How well do first-principles methods describe C7H3N4I (P21)?

### Volume
| source | value | notes |
|---|---|---|
| r²SCAN+D3(BJ) | 13.08 Å³/atom | calculated |
| rVV10 | 12.93 Å³/atom | calculated |
| PET-OMAD-S+D3(BJ) (machine-learned potential) | 12.19 Å³/atom | calculated |
| r²SCAN+rVV10 | 12.88 Å³/atom | calculated |
| measured | 13.22 Å³/atom | 100 K, diffraction |